{"formula": "yttrium hexaboride (YB6)", "sg": "Pm-3m, no. 221", "experiment": "bulk modulus = 165.9 GPa (cubic CaB6-type, 300 K, synchrotron X-ray diffraction in diamond anvil cell)", "xc": "DFT (r2SCAN)", "pressure coefficient dω/dp of the highest optical phonon [cm-1/GPa]": 10.3, "mode Grüneisen parameter γ(ω_max)": 1.37, "lowest mode Grüneisen constant from 50 cm-1 upwards": 0.02, "volumetric elastic modulus [GPa]": 179}
{"formula": "ZnNi3O7", "sg": "R-3, no. 148", "xc": "r²SCAN+U", "pressure coefficient dω/dp of the highest optical phonon [cm-1/GPa]": 4.0, "mode Grüneisen parameter γ(ω_max)": 0.59, "lowest mode Grüneisen constant from 50 cm-1 upwards": 0.0, "volumetric elastic modulus [GPa]": 105}
{"formula": "kyanite (Al2SiO5)", "experiment": "bulk modulus = 193 GPa (single crystal, single-crystal X-ray diffraction to 4.56 GPa)", "xc": "DFT (r2SCAN)", "pressure coefficient dω/dp of the highest optical phonon [cm-1/GPa]": 4.0, "mode Grüneisen parameter γ(ω_max)": 0.75, "lowest mode Grüneisen constant from 50 cm-1 upwards": 0.66, "volumetric elastic modulus [GPa]": 191}
{"formula": "Zr2Ti2C3", "sg": "C2/m, no. 12", "xc": "DFT (r2SCAN)", "pressure coefficient dω/dp of the highest optical phonon [cm-1/GPa]": 4.1, "mode Grüneisen parameter γ(ω_max)": 1.18, "lowest mode Grüneisen constant from 50 cm-1 upwards": 0.83, "volumetric elastic modulus [GPa]": 185}
{"formula": "Zr6Co7Al16", "sg": "Fm-3m", "xc": "DFT (r2SCAN)", "pressure coefficient dω/dp of the highest optical phonon [cm-1/GPa]": 4.7, "mode Grüneisen parameter γ(ω_max)": 1.60, "lowest mode Grüneisen constant from 50 cm-1 upwards": 0.5, "volumetric elastic modulus [GPa]": 137}
{"formula": "tetragonal tungsten disilicide", "sg": "I4/mmm, no. 139", "experiment": "bulk modulus = 222 GPa", "xc": "DFT (r2SCAN)", "pressure coefficient dω/dp of the highest optical phonon [cm-1/GPa]": 2.4, "mode Grüneisen parameter γ(ω_max)": 1.23, "lowest mode Grüneisen constant from 50 cm-1 upwards": 1.23, "volumetric elastic modulus [GPa]": 233}
{"formula": "Dy3GaO6", "sg": "Cmc21, no. 36", "xc": "DFT (r2SCAN)", "pressure coefficient dω/dp of the highest optical phonon [cm-1/GPa]": 3.5, "mode Grüneisen parameter γ(ω_max)": 0.81, "lowest mode Grüneisen constant from 50 cm-1 upwards": 0.5, "volumetric elastic modulus [GPa]": 156}
{"formula": "SnGeO4", "sg": "I41md", "xc": "DFT (r2SCAN)", "pressure coefficient dω/dp of the highest optical phonon [cm-1/GPa]": 6.0, "mode Grüneisen parameter γ(ω_max)": 1.53, "lowest mode Grüneisen constant from 50 cm-1 upwards": -4.3, "volumetric elastic modulus [GPa]": 211}